DFT results

barium aluminum telluride BaAl2Te4 (P4/nbm, #125), cesium replacing barium (CsBa), 1/4 substitution; DFT (r2SCAN); computed widest gap near the Fermi level 2.049 eV; computed gap between filled and empty levels 0.000 eV
Mg3Nb6O11 (P-3m1), As substituting for Mg (4-fold site), 1 in 6; DFT (r2SCAN); computed widest gap near the Fermi level 0.408 eV; computed gap between filled and empty levels 0.000 eV
YScAs2O8 (I-4m2, #119), neutral arsenic vacancy (VAs) (site 1 of 2), periodic cell with 36 atoms; hybrid DFT (HSE06); computed widest gap near the Fermi level 2.165 eV; computed gap between filled and empty levels 0.254 eV; net spin moment of the cell 5 μB; largest spin moment on one atom 0.964 μB
Cu2B2SSe3 (C2, #5), silver replacing copper (AgCu), 1/8 substitution; PBEsol+D3; computed widest gap near the Fermi level 1.329 eV; computed gap between filled and empty levels 1.329 eV
zinc molybdenum oxide ZnMoO4 (P2_1/c, #14), chromium replacing molybdenum (CrMo), 1/4 substitution; CAM-B3LYP (remark: doubtful: the cell isn't fully relaxed); computed widest gap near the Fermi level 7.885 eV; computed gap between filled and empty levels 7.885 eV [measured: undoped ZnMoO4 (P2/c): band gap 3.17 eV (powder, diffuse reflectance)]
ZnS (Cm), Se substituting for Zn (site 2 of 5), 1 in 15; DD-r²SCANH; computed widest gap near the Fermi level 2.766 eV; computed gap between filled and empty levels 2.766 eV [measured: undoped ZnS (F-43m): band gap 3.7 eV (295 K, optical transmission)]
Cd2Zn2S3Se (Amm2, #38), neutral selenium-on-sulfur antisite defect (SeS) (site 1 of 2), periodic cell with 32 atoms; DFT (r2SCAN); computed widest gap near the Fermi level 1.536 eV; computed gap between filled and empty levels 1.536 eV
strontium yttrium telluride SrY2Te4 (P2/m, #10); mBEEF; computed widest gap near the Fermi level 1.296 eV; computed gap between filled and empty levels 1.296 eV
Sb2AsS2 (C2/m, #12), indium replacing antimony (InSb) (3-fold site), 1/12 substitution; GW (G0W0@r²SCAN); computed widest gap near the Fermi level 1.000 eV; computed gap between filled and empty levels 1.000 eV
In4P3As (Pmm2, #25); GW (G0W0@HSE06); computed widest gap near the Fermi level 1.010 eV; computed gap between filled and empty levels 1.010 eV
potassium lithium thorium sulfide K2Li2ThS4 (C2/m, #12); DD-RSH-CAM; computed widest gap near the Fermi level 4.316 eV; computed gap between filled and empty levels 4.316 eV
MgCdSTe (Pmm2, #25); vdW-DF2; computed widest gap near the Fermi level 0.694 eV; computed gap between filled and empty levels 0.694 eV
hafnium sulfide HfS3 (P2_1/m, #11), gallium replacing hafnium (GaHf), 1/8 substitution; DD-r²SCANH; computed widest gap near the Fermi level 0.868 eV; computed gap between filled and empty levels 0.867 eV; net spin moment of the cell 1 μB; largest spin moment on one atom 0.166 μB [measured: undoped HfS3 (ZrSe3 type, P21/m): optical gap 2.8 eV (optical absorption)]
sodium indium oxide Na5InO4 (Pmmn, #59), fluorine replacing oxygen (FO) (site 1 of 2), 1/16 substitution; hybrid DFT (HSE06); computed widest gap near the Fermi level 2.956 eV; computed gap between filled and empty levels 0.000 eV
BaSrHgSn (F-43m); r²SCANh; computed widest gap near the Fermi level 0.586 eV; computed gap between filled and empty levels 0.586 eV
CsHF (C2/m), Cl substituting for F, 1 in 8; hybrid DFT (HSE06); computed widest gap near the Fermi level 5.952 eV; computed gap between filled and empty levels 5.952 eV
CuBC4N4 (P-43m, #215), aluminum replacing boron (AlB), 1/4 substitution; hybrid DFT (HSE06); computed widest gap near the Fermi level 4.575 eV; computed gap between filled and empty levels 4.575 eV
Cd3ZnSSe3 (Pm, #6), gold replacing cadmium (AuCd) (site 1 of 3), 1/12 substitution; DFT-PBEsol; computed widest gap near the Fermi level 0.385 eV; computed gap between filled and empty levels 0.000 eV
Cs2RbInI4 (P2/m); DSH; computed widest gap near the Fermi level 4.936 eV; computed gap between filled and empty levels 4.936 eV
YAgPd6O8 (Pm-3), neutral Pd vacancy, 32-atom cell; hybrid DFT (HSE06); computed widest gap near the Fermi level 0.688 eV; computed gap between filled and empty levels 0.000 eV
Sr2Bi2O2Se3 (C2/m, #12); hybrid DFT (HSE06); computed widest gap near the Fermi level 1.715 eV; computed gap between filled and empty levels 1.715 eV
mercury zinc sulfide HgZn2S3 (P2_1, #4), lithium replacing mercury (LiHg), 1/4 substitution; DFT (r2SCAN); computed widest gap near the Fermi level 1.712 eV; computed gap between filled and empty levels 0.000 eV
lanthanum aluminum tantalum oxide LaAlTa2O8 (Cm, #8), neutral tantalum vacancy (VTa) (site 2 of 2), periodic cell with 48 atoms; r²SCANh; computed widest gap near the Fermi level 2.074 eV; computed gap between filled and empty levels 1.570 eV; net spin moment of the cell 1 μB; largest spin moment on one atom 0.592 μB
magnesium mercury sulfide MgHgS2 (Cm, #8), copper replacing magnesium (CuMg) (site 2 of 2), 1/8 substitution; DFT (LDA) (remark: doubtful: the moment doesn't fit the electron count, so bands are partly filled on this k-mesh); computed widest gap near the Fermi level 0.809 eV; computed gap between filled and empty levels 0.000 eV